DFT results

GaN5Sc3Y (space group R3m, No. 160) by MACE-MPA-0+D3(BJ) (machine-learned potential) => Voigt–Reuss–Hill shear modulus 126.3 GPa, Young's modulus E in the Hill approximation 312.4 GPa, C11 374.3 GPa, C12 116.2 GPa, C13 97.85 GPa, C33 407.3 GPa
As2Ga3Sb (space group I-4m2, No. 119) by PBEsol => Voigt–Reuss–Hill shear modulus 36.97 GPa, Young's modulus E in the Hill approximation 92.34 GPa, C11 117.0 GPa, C12 23.54 GPa, C13 43.76 GPa, C33 95.34 GPa
GaLuO3 (space group R3, No. 146) by PBEsol => Voigt–Reuss–Hill shear modulus 67.45 GPa, Young's modulus E in the Hill approximation 175.9 GPa, C11 309.7 GPa, C12 121.6 GPa, C13 75.46 GPa, C33 215.3 GPa
ordered Cd0.8Zn0.2Te (space group R3m, No. 160) by PET-MAD-S 1.6 (machine-learned potential) => Voigt–Reuss–Hill shear modulus 13.45 GPa, Young's modulus E in the Hill approximation 36.21 GPa, C11 60.35 GPa, C12 29.15 GPa, C13 26.21 GPa, C33 69.89 GPa
silver indium sulfide (AgInS2) (space group I-42d, No. 122), in the AgInSe2 lattice by r2SCAN+D3(BJ) => Voigt–Reuss–Hill shear modulus 17.69 GPa, Young's modulus E in the Hill approximation 44.33 GPa, C11 43.93 GPa, C12 21.18 GPa, C13 23.14 GPa
LiAgCuTe2 (space group C2/m) by SevenNet-0 (machine-learned potential) (remark: doubtful: it relaxed to a cell whose proportions differ from the given one's by over 8%) => Voigt–Reuss–Hill shear modulus 13.07 GPa, Young's modulus E in the Hill approximation 34.91 GPa
ideal β-cristobalite germania by PET-MAD-S 1.6 (machine-learned potential) => Voigt–Reuss–Hill shear modulus 35.48 GPa, Young's modulus E in the Hill approximation 97.45 GPa, C11 152.4 GPa, C12 116.2 GPa, C44 55.50 GPa [experimental value: GeO2 (amorphous, vitreous): Young's modulus = 43.3 GPa (298 K); GeO2 (rutile structure, P42/mnm): shear modulus = 150.8 GPa (298 K, isotropic average)]
1T-hafnium disulfide by LDA => Voigt–Reuss–Hill shear modulus 32.07 GPa, Young's modulus E in the Hill approximation 77.32 GPa, C11 155.9 GPa, C12 29.24 GPa, C13 8.98 GPa
CoFeNi (space group Imm2, No. 44) by PET-OMat-S (machine-learned potential) => Voigt–Reuss–Hill shear modulus 69.76 GPa, Young's modulus E in the Hill approximation 183.8 GPa [experimental value: CoFeNi (alloy, Fm-3m): Young's modulus = 174 GPa (isotropic average from single-crystal sound velocities); CoFeNi (fcc, Fm-3m): shear modulus = 62.1 GPa]
SnSb2O6 (space group R3) by SevenNet-l3i5 (machine-learned potential) => Voigt–Reuss–Hill shear modulus 15.06 GPa, Young's modulus E in the Hill approximation 40.05 GPa, C11 64.81 GPa, C12 51.13 GPa, C13 -0.18 GPa, C33 120.8 GPa
half-Heusler HfCoBi (space group F-43m) by MACE-MPA-0 (machine-learned potential) => Voigt–Reuss–Hill shear modulus 65.88 GPa, Young's modulus E in the Hill approximation 170.7 GPa, C11 246.3 GPa, C12 85.60 GPa, C44 57.67 GPa, Poisson's ratio (Hill) 0.296
β-brass (CuZn) by MACE-MPA-0 (machine-learned potential) => Voigt–Reuss–Hill shear modulus 33.89 GPa, Young's modulus E in the Hill approximation 92.35 GPa, C11 120.8 GPa, C12 107.4 GPa, C44 83.73 GPa, Poisson's ratio (Hill) 0.362 [experimental value: shear modulus = 36.9 GPa (298 K, Hill average of single-crystal elastic constants, ultrasonic), C11 = 129.1 GPa (single crystal), C12 = 109.7 GPa (bcc, single crystal, ordered), C44 = 82.4 GPa (298 K, adiabatic), Poisson's ratio = 0.356 (298 K, adiabatic, Hill average of single-crystal elastic constants, ultrasonic); CuZn (bcc): Young's modulus = 98.067 GPa (polycrystal)]
α-quartz silica (space group P3221, No. 154) by CHGNet 0.3.0 (machine-learned potential) => Voigt–Reuss–Hill shear modulus 37.98 GPa, Young's modulus E in the Hill approximation 88.62 GPa, relative energy vs. the P3121 polymorph 0.00 meV atom⁻¹, Poisson's ratio (Hill) 0.167, vL (polycrystal) 6.283 km s⁻¹, isotropic aggregate VS 3.973 km s⁻¹ [experimental value: shear modulus = 45 GPa (quartz), Young's modulus = 76 GPa (quartz, single crystal, whisker, along whisker axis), Poisson's ratio = 0.08 (α-quartz, isotropic average), longitudinal speed of sound = 5970 m/s (quartz, mean over crystal orientations), transverse speed of sound = 4.09 km/s (295 K, Voigt-Reuss-Hill average of measured elastic constants)]
ordered In0.2Ga0.8As (space group I-4, No. 82) by GFN1-xTB (tight binding) => Voigt–Reuss–Hill shear modulus 26.96 GPa, Young's modulus E in the Hill approximation 70.33 GPa, C11 90.43 GPa, C12 41.62 GPa, C13 47.22 GPa, C33 85.98 GPa
ZrZn3 (space group Pm-3m), on the lattice of TiZn3 by SevenNet-0 (machine-learned potential) => Voigt–Reuss–Hill shear modulus 41.84 GPa, Young's modulus E in the Hill approximation 113.9 GPa, C11 174.7 GPa, C12 117.8 GPa, C44 54.22 GPa, Poisson's ratio (Hill) 0.361
Li2PbTl (space group Fm-3m, No. 225), in the Li2CdPb lattice by PET-OMat-S (machine-learned potential) => Voigt–Reuss–Hill shear modulus 19.91 GPa, Young's modulus E in the Hill approximation 51.10 GPa, C11 64.87 GPa, C12 26.55 GPa, C44 20.42 GPa, Poisson's ratio (Hill) 0.283
AuReZn2 (space group P4/mmm, No. 123) by PET-OMat-S (machine-learned potential) => Voigt–Reuss–Hill shear modulus 30.55 GPa, Young's modulus E in the Hill approximation 85.89 GPa, C11 234.8 GPa, C12 138.6 GPa, C13 113.2 GPa, C33 187.0 GPa
cubic perovskite calcium ruthenium trioxide by SevenNet-0 (machine-learned potential) => Voigt–Reuss–Hill shear modulus 40.94 GPa, Young's modulus E in the Hill approximation 113.8 GPa, C11 221.9 GPa, C12 148.1 GPa, C44 43.86 GPa, Poisson's ratio (Hill) 0.390
NNbO5 (space group P4/nmm, No. 129) by PBEsol => Voigt–Reuss–Hill shear modulus 74.92 GPa, Young's modulus E in the Hill approximation 193.4 GPa, C11 408.9 GPa, C12 81.91 GPa, C13 78.51 GPa, C33 186.0 GPa
CrN8Ti7 (space group P-3m1, No. 164) by SevenNet-l3i5 (machine-learned potential) => Voigt–Reuss–Hill shear modulus 141.6 GPa, Young's modulus E in the Hill approximation 362.4 GPa, Poisson's ratio (Hill) 0.280, vL (polycrystal) 9.257 km s⁻¹, isotropic aggregate VS 5.120 km s⁻¹, Debye temperature from elastic constants 799.4 K
ordered PbZr0.5Ti0.5O3 (space group P4/mmm, No. 123) by PET-OMat-S (machine-learned potential) => Voigt–Reuss–Hill shear modulus 82.66 GPa, Young's modulus E in the Hill approximation 211.8 GPa, relative energy vs. the R3m polymorph 35.01 meV atom⁻¹, Poisson's ratio (Hill) 0.281, vL (polycrystal) 5.848 km s⁻¹, isotropic aggregate VS 3.227 km s⁻¹ [experimental value: PbZr0.5Ti0.5O3 (alloy): shear modulus = 30 GPa (ceramic, sample possibly porous)]
titanium monosilicide (TiSi) (space group Fm-3m, No. 225) by MACE-MPA-0 (machine-learned potential) => Voigt–Reuss–Hill shear modulus 39.09 GPa, Young's modulus E in the Hill approximation 105.2 GPa, C11 281.6 GPa, C12 29.50 GPa, C44 12.85 GPa, Poisson's ratio (Hill) 0.346 [experimental value: TiSi (Pnma): Young's modulus = 214.84 GPa]
GaLu2Mg (space group Fm-3m, No. 225) by MACE-MPA-0 (machine-learned potential) => Voigt–Reuss–Hill shear modulus 29.41 GPa, Young's modulus E in the Hill approximation 75.09 GPa, C11 78.00 GPa, C12 45.05 GPa, C44 43.33 GPa, Poisson's ratio (Hill) 0.277
ordered Si0.5Ge0.5 (space group Pmm2, No. 25) by MACE-MPA-0 (machine-learned potential) => Voigt–Reuss–Hill shear modulus 43.64 GPa, Young's modulus E in the Hill approximation 110.2 GPa
ordered Zn0.4Hg0.6Se0.2Te0.8 (space group Imm2, No. 44) by PET-MAD-S 1.6 (machine-learned potential) => Voigt–Reuss–Hill shear modulus 16.97 GPa, Young's modulus E in the Hill approximation 45.05 GPa, Poisson's ratio (Hill) 0.327, vL (polycrystal) 3.076 km s⁻¹, isotropic aggregate VS 1.559 km s⁻¹, Debye temperature from elastic constants 164.8 K
AgAl2Cu (space group P2/m, No. 10) by EAM (force field) (remark: doubtful: it relaxed to a cell whose proportions differ from the given one's by over 8%) => Voigt–Reuss–Hill shear modulus 39.60 GPa, Young's modulus E in the Hill approximation 107.1 GPa, Poisson's ratio (Hill) 0.352, vL (polycrystal) 5.385 km s⁻¹, isotropic aggregate VS 2.570 km s⁻¹, Debye temperature from elastic constants 344.4 K
CsCl-type CoSi by MACE-MPA-0 (machine-learned potential) (remark: doubtful: the cell is unstable against strain in DFT) => Voigt–Reuss–Hill shear modulus 64.30 GPa, Young's modulus E in the Hill approximation 178.4 GPa, C11 297.9 GPa, C12 246.4 GPa, C44 116.7 GPa, Poisson's ratio (Hill) 0.387
Ag3Cu3Sn2 (space group Pm) by PET-OMAD-S (machine-learned potential) => Voigt–Reuss–Hill shear modulus 29.22 GPa, Young's modulus E in the Hill approximation 80.05 GPa
In2PSb (space group R3m) by MACE-MPA-0 (machine-learned potential) => Voigt–Reuss–Hill shear modulus 18.27 GPa, Young's modulus E in the Hill approximation 48.64 GPa, C11 80.54 GPa, C12 36.43 GPa, C13 30.99 GPa, C33 74.44 GPa
stannite Cu2ZnGeS4 (space group I-42m), on the lattice of Cu2ZnSnS4 by PET-MAD-S 1.6 (machine-learned potential) => Voigt–Reuss–Hill shear modulus 33.07 GPa, Young's modulus E in the Hill approximation 83.07 GPa, C11 83.79 GPa, C12 44.24 GPa, C13 42.30 GPa, C33 85.13 GPa
ZnSn2CuO4 (space group P4mm) by SevenNet-l3i5 (machine-learned potential) => Voigt–Reuss–Hill shear modulus 22.31 GPa, Young's modulus E in the Hill approximation 61.04 GPa, Poisson's ratio (Hill) 0.368, vL (polycrystal) 4.403 km s⁻¹, isotropic aggregate VS 2.013 km s⁻¹, Debye temperature from elastic constants 266.8 K
InN7Sc3Y3 (space group R3m, No. 160) by PET-OMat-S (machine-learned potential) => Voigt–Reuss–Hill shear modulus 110.0 GPa, Young's modulus E in the Hill approximation 270.5 GPa, C11 326.7 GPa, C12 93.40 GPa, C13 81.26 GPa, C33 336.3 GPa